First-principles data

DFT-LDA gives Zn3InGaO6 (R3m) (+3.6% biaxial strain in the (0001) plane, other dimensions held) a reciprocal of the direction-averaged inverse hole effective mass of 0.982 m0, an E_strained − E_unstrained of 33.29 meV atom⁻¹ and an average in-plane normal stress (+ tensile, − compressive) of 11.83 GPa.
DFT (PBE) gives Ti5CN4 (Immm) (-1.6% uniaxial strain along [001]) a N(E) within ~0.2 eV of E_F of 0.384 states/eV per atom, an E_strained − E_unstrained of 3.728 meV atom⁻¹ and a longitudinal stress in uniaxial tension (+) or compression (−) of -7.484 GPa.
DFT (PBEsol) predicts that FeRu (Pm-3m) has a lattice parameter a of 2.921 Å, a density ρ of 10.45 g cm⁻³, an avg. NN distance r_NN of 2.530 Å, a d_min(Ru–first shell) of 2.530 Å and a longest Ru bond length in the first coordination shell of 2.530 Å.
DFT (PBE) gives Ga4AsSb3 (Amm2) (-0.5% uniaxial strain along [010]) an E_strained − E_unstrained of 0.179 meV atom⁻¹ and a longitudinal stress in uniaxial tension (+) or compression (−) of -0.403 GPa.
PBE+D3(BJ) gives FePSe3 (R-3) (remark: doubtful) a lattice parameter a of 6.160 Å, a length of lattice vector c of 17.05 Å, a density ρ of 5.757 g cm⁻³, an avg. NN distance r_NN of 2.310 Å, a d_min(P–first shell) of 2.163 Å and a longest P bond length in the first coordination shell of 2.335 Å.
DFT (PBEsol) gives Ni (Fm-3m) a max. atomic spin moment m_s of 0.701 μB, a polycrystalline shear wave velocity of 3.421 km s⁻¹ and a Θ_D (elastic) of 520.7 K. Experiment gives it an ordered moment of 0.6 μB (for Ni, reduced to saturation at 0 K), a transverse speed of sound of 3.13 km/s and a Debye temperature of 450 K (calorimetric, low-temperature limit).
r2SCAN meta-GGA predicts that Al3PAs2 (P3m1) (+2.4% biaxial strain in the (0001) plane) has an atomic volume of 23 Å³ per atom.
CHGNet 0.3.0 (machine-learned potential) gives MnP-type nickel monosilicide (+1.6% biaxial strain in the (001) plane, other dimensions held) an E_strained − E_unstrained of 6.498 meV atom⁻¹ and an average in-plane normal stress (+ tensile, − compressive) of 5.260 GPa.
DFT (PBEsol) gives In4AlP2Sb3 (Cm) (on the lattice of In4AlAs2Sb3) an avg. NN distance r_NN of 2.677 Å and a mean bond length between the P site and its 4 nearest neighbours of 2.629 Å.
AM05 predicts that Mg3SSe2 (I-4m2) has a calculated E_g^dir of 2.769 eV.
PBE+D3(BJ) predicts that GaSbBr (P-3m1) has a N(E) within ~0.2 eV of E_F of 0.400 states/eV per atom.
r2SCAN meta-GGA gives VTiO4 (Cmmm) an atomic volume of 10 Å³ per atom.
PET-OMAD-S (machine-learned potential) gives NaLiTaNbO6 (R3) an atomic volume of 11 Å³ per atom.
DFT (PBEsol) predicts that PtPdSi2 (Pmc21) (+1% biaxial strain in the (001) plane) has a N(E) within ~0.2 eV of E_F of 0.244 states/eV per atom, an E_strained − E_unstrained of 2.619 meV atom⁻¹ and an average in-plane normal stress (+ tensile, − compressive) of 2.960 GPa.
r2SCAN meta-GGA gives Pb2ZrSnO6 (Amm2) (-3% biaxial strain in the (100) plane) (remark: doubtful) a reciprocal of the direction-averaged inverse hole effective mass of 1.619 m0 and an E_strained − E_unstrained of 25.62 meV atom⁻¹.
rVV10 predicts that W2SnReS8 (P3m1) has an atomic volume of 20 Å³ per atom.
PBE+D3(BJ) gives GaAlAs2 (P3m1) (at 2 GPa) an electron effective mass m* of 0.11 m0.
DFT-LDA predicts that a two-dimensional (2D) nanosheet of GeSb2S4 (+2.4% uniaxial strain in its plane, at right angles to a shortest lattice vector) (remark: doubtful) has an E_vac − E_F of 5.4 eV.
DFT-LDA predicts that SrH2 (strontium hydride) (P42/mnm) has a density ρ of 2.665 g cm⁻³, an avg. NN distance r_NN of 2.375 Å, a lattice parameter a of 5.315 Å, a length of lattice vector c of 3.954 Å and a mean bond length between the Sr site and its 6 nearest neighbours of 2.400 Å. Experiment gives SrH2 (distorted PbCl2 type, Pnma) a density of 3.27 g/cm³.
DFT-LDA predicts that Ag2V3S6Te (P-62m) has a ΔE_f of -0.9 eV per atom.
DFT (PBE) predicts that Mn3Ge (P63/mmc) has a lattice parameter a of 5.169 Å, a length of lattice vector c of 4.179 Å, a density ρ of 8.157 g cm⁻³, an avg. NN distance r_NN of 2.520 Å, a d_min(Ge–first shell) of 2.585 Å and a longest Ge bond length in the first coordination shell of 2.597 Å. As measured, Mn3Ge (P63/mmc) has a = 5.36, c = 4.32 Å (hexagonal DO19).
DFT (PBE) gives alpha-beryllia a calculated energy gap of 7.7 eV. Experiment gives it a band gap of 10.4 eV.
DFT (PBE) predicts that Zr2CoGe4 (Cmcm) has a max. atomic spin moment m_s of 0.000 μB.
DFT (PBEsol) predicts that Zr3Ag (Pm-3m) (-1.5% biaxial strain in the (001) plane) has a N(E) within ~0.2 eV of E_F of 1.287 states/eV per atom, a mean carrier speed at the Fermi energy of 2.900 10⁵ m/s, an E_strained − E_unstrained of 3.303 meV atom⁻¹ and an average in-plane normal stress (+ tensile, − compressive) of -1.668 GPa.
r2SCAN meta-GGA gives a two-dimensional (2D) nanosheet of TiMo2S6 an E_vac − E_F of 5.9 eV.
DFT (PBEsol) predicts that spinel copper cobalt sulfide (at 5 GPa) has a lattice parameter a of 9.221 Å, a density ρ of 5.246 g cm⁻³, an avg. NN distance r_NN of 2.192 Å, a d_min(Co–first shell) of 2.200 Å, a longest Co bond length in the first coordination shell of 2.200 Å and a relative volume variation of -3.391 %. When CuCo2S4 (carrollite, Fd-3m) at ambient pressure is measured, the density is 4.85 g/cm³ (mineral, given as specific gravity). When CuCo2S4 (spinel, Fd-3m) at ambient pressure is measured, a = 9.482 Å.
DFT (PBEsol) gives Y2Zn17 (R-3m) (-1.2% uniaxial strain along [0001]) a lattice parameter a of 8.833 Å, a length of lattice vector c of 12.73 Å, a density ρ of 7.469 g cm⁻³, an avg. NN distance r_NN of 2.567 Å, a d_min(Y–first shell) of 3.010 Å and a longest Y bond length in the first coordination shell of 3.359 Å. As measured, unstrained Y2Zn17 (R-3m) has a = 8.971, c = 13.139 Å (single crystal, single-crystal diffraction).
DFT (PBEsol) gives GaB4P4As (R3m) a lowest zone-center optical phonon frequency (negative if imaginary) of 81.03 cm-1.
LAK gives CaSc2ZrO6 (R32) a calculated E_g^dir of 3.808 eV.
SevenNet-0 (machine-learned potential) predicts that Ga4P2AsSb (P-42m) has an elastic constant C44 of 29.68 GPa, an isotropic Poisson ratio (VRH) of 0.316, a calculated Vickers hardness (empirical relation) of 3.863 GPa, a v_L (polycrystal) of 4.452 km s⁻¹, a polycrystalline shear wave velocity of 2.311 km s⁻¹ and a Θ_D (elastic) of 269.6 K.
DFT (PBEsol) predicts that BaSnO3 (barium tin oxide) (Pm-3m) (on the lattice of BaFeO3) has an isotropic Poisson ratio (VRH) of 0.298, a v_L (polycrystal) of 7.870 km s⁻¹, a polycrystalline shear wave velocity of 4.224 km s⁻¹ and a Θ_D (elastic) of 617.6 K. Experimentally, BaSnO3 (Pm-3m) has a Debye temperature of 497 K (single crystal, calorimetric, flux-grown, undoped). Experimentally, unstrained BaSnO3 (Pm-3m) has a Poisson's ratio of 0.22 (ceramic, 298 K, 95% dense, derived from measured E and G). Experimentally, unstrained BaSnO3 (cubic, Pm-3m) has a longitudinal speed of sound of 6373 m/s (ceramic, about 95% dense, ultrasonic pulse-echo) and a transverse speed of sound of 3333 m/s, or 3.333 km/s (single crystal, 298 K).
DFT (PBEsol) predicts that hcp magnesium metal (P63/mmc) (-1.2% biaxial strain in the (11-20) plane) has an out-of-plane strain normal to (11-20) of 0.887 %.